Task: estimate the GGA-PBEsol result for gallium aluminum oxide (GaAlO₃) in Cm (+1% biaxial strain parallel to (001)).
Answer: theoretical VBM–CBM gap 3.08 eV
Measurements on GaAlO3 (alloy, R-3c) find a band gap of 6.45 eV (film, XPS energy-loss onset).

Task: estimate the GGA-PBEsol result for hafnium vanadium sulfide (HfVS₄) in P6̄m2 (FM spin arrangement).
Answer: theoretical VBM–CBM gap 0.00 eV

Q: What does PW91 give for lutetium aluminum oxide (LuAl₃O₆) in R3 (constrained to the GaAl₃O₆ lattice)?
A: The theoretical VBM–CBM gap is 5.75 eV.

Q: What does GGA-PBEsol give for an isolated sheet of cobalt nickel oxide (CoNiO₄) (uniaxial strain of +2% parallel to the shortest primitive vector)?
A: The theoretical VBM–CBM gap is 0.00 eV.

Q: What does LDA give for rock-salt HgTe in Fm-3m (started as P3121) (remark: doubtful: the cell's symmetry or starting geometry may have kept it from a lower structure)?
A: The theoretical VBM–CBM gap is 0.00 eV.
In the lab, HgTe (zincblende, F-43m) shows a band gap of 0.0 eV (298 K, zero-gap, direct).

Q: What does PBE0 give for scandium gallium nitride (ScGaN₂) in P3m1 (constrained to the ScAlN₂ lattice)?
A: The theoretical VBM–CBM gap is 4.20 eV.

Task: estimate the vdW-DF-cx result for GaS in F-43m.
Answer: theoretical VBM–CBM gap 0.00 eV
As measured, GaS (beta polytype, hexagonal, P63/mmc) has a band gap of 2.59 eV (77 K).

Task: estimate the HSE06 result for an isolated sheet of As₂Se₃.
Answer: theoretical VBM–CBM gap 2.13 eV

Task: estimate the HSE06@PBE result for cesium calcium hydride (CsCaH₃) in Pm3̄m (+2% biaxial strain parallel to (111)).
Answer: theoretical VBM–CBM gap 4.22 eV

Task: estimate the GFN1-xTB (tight binding) result for AlB₅N₆ in Cm (-2.4% biaxial strain parallel to (100)).
Answer: theoretical VBM–CBM gap 3.24 eV

Q: What does LDA give for silver copper tin selenide (AgCuSnSe₃) in Cm (ε = +1.5% along [100], all other strain components zero)?
A: The theoretical VBM–CBM gap is 0.00 eV.

Task: estimate the GGA-PBE result for manganese iron telluride (Mn₂FeTe₃) in R3̄c.
Answer: theoretical VBM–CBM gap 0.00 eV

Task: estimate the PBE0 result for hafnium tin sulfide (HfSnS₄) in P3̄m1 (at 2 gigapascals).
Answer: theoretical VBM–CBM gap 2.17 eV

Q: What does GFN1-xTB (tight binding) give for NbW₃S₂Se₆ in P3m1 (+2.4% biaxial strain parallel to (0001))?
A: The theoretical VBM–CBM gap is 0.00 eV.

Q: What does HSE06@PBE give for GeSi₂N₄ in R3m (+2.4% biaxial strain parallel to (112̄0))?
A: The theoretical VBM–CBM gap is 3.67 eV.

Task: estimate the HSE06@PBE result for InGaSeTe in R3m (-1.2% biaxial strain in the (0001) plane).
Answer: theoretical VBM–CBM gap 1.16 eV

Task: estimate the r²SCAN result for full-Heusler TiFe₂Sn (-2.4% biaxial strain parallel to (001)).
Answer: theoretical VBM–CBM gap 0.21 eV

Task: estimate the GGA-PBEsol result for lanthanum yttrium aluminum oxide (LaY₂AlO₆) in P3m1.
Answer: theoretical VBM–CBM gap 3.18 eV

Task: estimate the PBE+D3(BJ) result for ScTe2As3Se in R3m.
Answer: theoretical VBM–CBM gap 0.00 eV

Q: What does GGA-PBE give for TiMoRuCo intermetallic in Pmmm?
A: The theoretical VBM–CBM gap is 0.00 eV.

Q: What does PBE+D3(BJ) give for Ga₄Te₂SeS in P3m1?
A: The theoretical VBM–CBM gap is 0.27 eV.

Q: What does GGA-PBE give for iridium nickel silicide (IrNi₃Si₄) in Pmc2₁?
A: The theoretical VBM–CBM gap is 0.00 eV.

Q: What does HSE06@PBE give for lanthanum yttrium oxide (La₅YO₉) in R3 (+3.6% biaxial strain parallel to (0001))?
A: The theoretical VBM–CBM gap is 5.29 eV.

Task: estimate the r²SCAN result for tantalum arsenide (TaAs) in P6₃/mmc.
Answer: theoretical VBM–CBM gap 0.00 eV